Nd3Fe5O12 garnet: calculated and measured properties

Volume. Calculations give 12.63 Å³/atom with r²SCAN+U. Experiment gives 12.60 Å³/atom (293 K, diffraction).